DFT results

Q: What does r²SCAN give for ordered Si$_{0.5}$Sn$_{0.5}$ (space group Pm$\bar{3}$m, no. 221)?
A: The DOS within ~0.2 eV of E$_{F}$ is 0.508 states/eV per atom, the Fermi-surface average of v$_{F}$ is 14.13 10⁵ m/s and the E − E(R3m) is 456.1 meV atom⁻¹.

Q: What does GGA-PBEsol give for Ti$_{2}$CoCu (space group P4/mmm, no. 123) (+6.75% [100]/[001] shear strain)?
A: The DOS within ~0.2 eV of E$_{F}$ is 1.264 states/eV per atom, the electron spin polarization in an energy window around E$_{F}$ is -1.76 %, the energy relative to the unstrained structure is 8.528 meV atom⁻¹ and the shearing stress (τ) is 3.172 GPa.

Q: What does vdW-DF-cx give for ZrBr (space group R$\bar{3}$m, no. 166)?
A: The V/N is 24.3 Å³ per atom.
Measurements on it find a volume of 24.86 Å³/atom (diffraction).

Task: estimate the PET-OMat-S (machine-learned potential) result for B1 LaAs.
Answer: V/N 29.7 Å³ per atom
Measurements on LaAs (Fm-3m) find a volume of 28.72 Å³/atom (diffraction).

Task: estimate the LAK result for WO3 (space group Pm-3m) (remark: doubtful: it includes the strain energy of another functional's geometry).
Answer: formation enthalpy -2.37 eV/atom
As measured, it has a formation enthalpy of -843 kJ/mol (ReO3 type).

Task: estimate the GGA-PBE result for an atomically thin sheet of ordered Hf$_{0.5}$Ti$_{0.5}$S$_{3}$ (+2% equibiaxial in-plane strain) (remark: doubtful).
Answer: IP 5.82 eV

Task: estimate the r²SCAN result for ZrN (space group P6$_{3}$/mmc, no. 194).
Answer: lowest q = 0 optical phonon frequency ν$_{opt}$ (minus sign if imaginary) 187.1 1/cm

Task: estimate the GGA-PBE result for HfN (space group P6$_{3}$/mmc, no. 194) (remark: doubtful: the k-mesh, or the interpolation on it, may be too coarse).
Answer: DOS within ~0.2 eV of E$_{F}$ 0.264 states/eV per atom and Fermi-surface average of v$_{F}$ 6.523 10⁵ m/s

Task: estimate the GGA-PBE result for ZnSnO$_{3}$ (space group R32, no. 155).
Answer: ρ 6.537 g/cm^3, mean distance to the closest neighbouring atom 2.051 Å, cell length a 5.330 Å, cell length c 14.38 Å and mean Zn-site bond distance (CN = 6) 2.180 Å

Q: What does EAM (force field) give for PtNiCu2 (space group C2/m)?
A: The incompressibility is 179 GPa.

Q: What does MACE-MPA-0 (machine-learned potential) give for TiSiO$_{4}$ (space group I4$_{1}$md, no. 109) (-0.75% (100) biaxial strain)?
A: The V/N is 9.2 Å³ per atom.

Task: estimate the SevenNet-l3i5+D3(BJ) (machine-learned potential) result for BaSrTi$_{2}$O$_{6}$ (space group Amm2, no. 38) (+1.2% (001) biaxial strain).
Answer: V/N 12.8 Å³ per atom